Li2BaSiSSe3 (space group Cm), Br substituting for Se (site 1 of 2), 1 in 12; HSE06; length of lattice vector a 8.414 Å; b lattice parameter 9.709 Å; c lattice constant 6.286 Å; avg. dopant–NN distance 2.682 Å; change in cell volume per atom 1.724 %
Sn$_2$Zn$_2$Cu$_4$SeS$_7$ (space group Cc), well-separated dopants; MS0 (remark: doubtful: it includes the strain energy of another functional's geometry); pairwise interaction energy ΔE$_{int}$ (positive = repulsive) -0.017 eV
PbLiCsSe$_2$, film, in (001) orientation,, with a thickness of about 10 Å, orientation given in the ordered crystal's own axes; mTASK; ionisation energy 3.61 eV
dinickel silicide (Ni$_2$Si) (space group Fm$\bar{3}$m); r²SCAN; volume per atom 12.2 A^3/atom; vs observed: Ni2Si (P63/mmc): volume 10.22 Å³/atom (diffraction)